DFT results

When Ni3Gd (R-3m) is calculated with DFT (r2SCAN), the mean atomic volume is 14.3 A^3/atom. Measurements on it find a volume of 14.70 Å³/atom (diffraction).